DFT results

crystal & symmetry & system & method & estimated lowest 4f→5d absorption energy of Ce³⁺ [eV] \\
\hline
Cs3YI6 & P21/c, No. 14 & - & PBEsol ΔSCF, scaled to measurement & 3.45 \\
Li4Sr3Si2N6 & Cm, No. 8 & - & PBEsol ΔSCF, scaled to measurement & 1.90 \\
NaYSiO4 & Pnma, No. 62 & - & r2SCAN+U ΔSCF, scaled to measurement & 3.45 \\
Gd13Sc3O24 & R-3, No. 148 & site: Gd1 & PBEsol ΔSCF, scaled to measurement & 2.21 \\